{"compound": "Hf2ZnC (hafnium zinc carbide)", "space_group": "R-3m", "method": "DFT (r2SCAN)", "mean density of states in a window of roughly ±0.4 eV centred on EF [states/eV per atom]": 0.384}
{"compound": "SrMgZn", "system": "(001) film, about 8 Å thick (on the ordered crystal's own axes), with Ca for the outermost Sr", "method": "DFT (PBEsol)", "mean density of states in a window of roughly ±0.2 eV centred on EF [states/eV per atom]": 0.706}
{"compound": "Ag5InSn intermetallic", "space_group": "P4/mmm", "method": "DFT (r2SCAN)", "a-axis lattice constant [Å]": 4.169, "unit-cell parameter c [Å]": 8.122}
{"compound": "YSc2Al3N6 (yttrium scandium aluminum nitride)", "space_group": "P2/m", "method": "DFT (PBEsol)", "avg. distance from Sc to its 6 NNs [Å]": 2.191, "avg. distance from Al to its 6 NNs [Å]": 2.218}
{"compound": "Fe3PtN (iron platinum nitride)", "space_group": "R-3m", "method": "DFT (r2SCAN)", "mean density of states in a window of roughly ±0.4 eV centred on EF [states/eV per atom]": 0.685, "degree of spin polarisation around EF [%]": -74.64, "largest atomic spin magnetic moment [μ_B]": 2.771}
{"compound": "CaHfIr intermetallic", "space_group": "P4/nmm", "system": "Nb on the Hf site, 1 of 8 replaced", "method": "r2SCAN+SOC", "mean density of states in a window of roughly ±0.4 eV centred on EF [states/eV per atom]": 0.840}
{"compound": "Ti3B2", "space_group": "P4/mbm", "system": "neutral C interstitial, 30-atom cell, B-rich", "method": "GAM", "formation energy [eV]": 1.6}
{"compound": "PtNi8 intermetallic", "space_group": "I4/mmm", "method": "DFT (PBEsol)", "mean density of states in a window of roughly ±0.2 eV centred on EF [states/eV per atom]": 1.639, "degree of spin polarisation around EF [%]": -74.77, "largest atomic spin magnetic moment [μ_B]": 0.692}
{"compound": "TiO2 (titanium(IV) oxide)", "space_group": "P63/mmc", "method": "DFT (PBEsol)", "formation energy [eV/atom]": -3.0, "experimental value": "TiO2 (phase not stated): formation enthalpy -944.7 kJ/mol, or -3.264 eV/atom (298 K)"}
{"compound": "LiScI4 (lithium scandium iodide)", "space_group": "C2/m", "system": "isolated sheet, 2-layer slab", "method": "sX-LDA", "ionisation energy [eV]": 6.8}
{"compound": "ordered Ba0.5Ca0.5As", "space_group": "P-6m2", "method": "BEEF-vdW", "volume [Å^3/atom]": 32}
{"compound": "Ca6RhPt intermetallic", "space_group": "Amm2", "system": "neutral Ca vacancy (site 1 of 4), periodic cell with 24 atoms", "method": "DFT (PBEsol)", "mean density of states in a window of roughly ±0.4 eV centred on EF [states/eV per atom]": 0.596}
{"compound": "ordered Hf0.25Zr0.5Ti0.25N", "space_group": "P4mm", "system": "Mo on the Zr site (site 1 of 2), 1 of 8 replaced", "method": "r2SCAN+D3(BJ)+SOC", "remark": "doubtful: it includes the strain energy of another functional's geometry", "substitutional energy [eV]": 3.2}
{"compound": "ordered Hf1.5Zr0.5Au2In", "space_group": "Amm2", "method": "DFT (PBEsol)", "volume [Å^3/atom]": 20}
{"compound": "CaVAs2O8(100) surface", "space_group": "C2/m", "system": "t_film = 8.0 Å", "method": "DFT (PBEsol)", "E_surf [J m-2]": 0.8}
{"compound": "HfZrCoSi2 (hafnium zirconium cobalt silicide)", "space_group": "C2/m", "method": "MACE-MPA-0 (machine-learned potential)", "VRH shear modulus G [GPa]": 93.50, "modulus of elasticity (Hill average) [GPa]": 233.7, "VRH Poisson's ratio": 0.250, "polycrystalline longitudinal elastic wave velocity vl [km s⁻¹]": 5.872, "polycrystalline transverse sound velocity [km s⁻¹]": 3.390, "elastic Debye temperature θD [K]": 447.4}
{"compound": "zincblende iron mononitride", "space_group": "F-43m", "method": "DFT (PBEsol)", "volume [Å^3/atom]": 9, "experimental value": "volume 9.99 Å³/atom (diffraction)"}
{"compound": "HfTaS2Se2", "space_group": "P3m1", "system": "Cl substituting for S (next to 3 Hf), 1 in 8", "method": "r2SCAN+D3(BJ)", "mean density of states in a window of roughly ±0.4 eV centred on EF [states/eV per atom]": 0.408}
{"compound": "epsilon-indium(II) selenide", "system": "isolated sheet, 2-layer slab", "method": "r2SCAN+D3(BJ)", "calculated smallest valence-to-conduction band gap at the same k-point [eV]": 1.524, "experimental value": "InSe (P-6m2): optical gap 1.9 eV (film, 2 layers, 300 K, photoluminescence)"}
{"compound": "MnPt2Se6 (manganese platinum selenide)", "space_group": "C2/m", "system": "isolated sheet, 1 layer thick", "method": "r2SCAN+rVV10", "cleavage energy Ecl [J m-2]": 0.3}
{"compound": "Ti3InO (titanium indium oxide)", "space_group": "Cmcm", "system": "neutral In vacancy, periodic cell with 30 atoms", "method": "DFT (PBEsol)", "mean density of states in a window of roughly ±0.4 eV centred on EF [states/eV per atom]": 0.718}
{"compound": "AuAg2In intermetallic", "space_group": "I-4m2", "system": "(100)-oriented surface, t_film = 6.3 Å", "method": "HISS", "work function [eV]": 4.3}
{"compound": "ZrIr2 intermetallic", "space_group": "I41/amd", "method": "MGGAC", "mean density of states in a window of roughly ±0.4 eV centred on EF [states/eV per atom]": 0.541}
{"compound": "TiCo intermetallic", "space_group": "Cmcm", "system": "(001)-oriented surface, t_film = 4.0 Å", "method": "DFT (r2SCAN)", "mean density of states in a window of roughly ±0.2 eV centred on EF [states/eV per atom]": 0.898}
{"compound": "TaNbW2", "space_group": "P4/mmm", "system": "(110) surface, 4.5 Å film", "method": "DFT (r2SCAN)", "nearest-neighbor distance averaged over all atoms [Å]": 2.658, "extent of the slab's atomic coordinates along the surface normal [Å]": 2.237, "shortest nearest-neighbor distance [Å]": 2.651}
{"compound": "ordered Ga0.8Al0.2As0.6Sb0.4(11-20) surface", "space_group": "R3m", "system": "t_film = 6.2 Å", "method": "DFT (PBEsol)", "ionisation energy [eV]": 4.9}
{"compound": "ordered Sn0.2Ge0.8", "space_group": "C2/m", "system": "neutral Ge vacancy (site 3 of 4), periodic cell with 30 atoms", "method": "DFT (r2SCAN)", "average outward breathing displacement of the defect's nearest neighbours [Å]": -0.585, "maximum host-atom displacement [Å]": 2.085}
{"compound": "Cu3NbS2Te2", "space_group": "Cmm2", "system": "neutral interstitial Nb, periodic cell with 32 atoms", "method": "DFT (r2SCAN)", "calculated largest gap near EF [eV]": 0.302, "calculated electronic gap between occupied and empty levels [eV]": 0.223}
{"compound": "HgZn2S2Se", "space_group": "P3m1", "method": "hybrid DFT (HSE06)", "calculated smallest valence-to-conduction band gap at the same k-point [eV]": 1.574, "orientationally averaged effective hole mass (harmonic average) [m_e]": 0.329}
{"compound": "SrZnO2 (strontium zincate)", "space_group": "P3121", "system": "(10-10)-oriented surface, t_film = 11.4 Å", "method": "HISS", "CBM depth below vacuum [eV]": 1.7}
{"compound": "NbW3Se6Te2", "space_group": "P3m1", "method": "vdW-DF2", "mean density of states in a window of roughly ±0.4 eV centred on EF [states/eV per atom]": 0.263}
{"compound": "YCoGa intermetallic", "space_group": "P31m", "system": "In on the Ga site, 1 of 9 replaced", "method": "hybrid DFT (HSE06)", "remark": "doubtful: the cells may differ in a second way, such as a distortion that only some of them made, so their differences needn't come from the stated change", "mean density of states in a window of roughly ±0.4 eV centred on EF [states/eV per atom]": 0.489}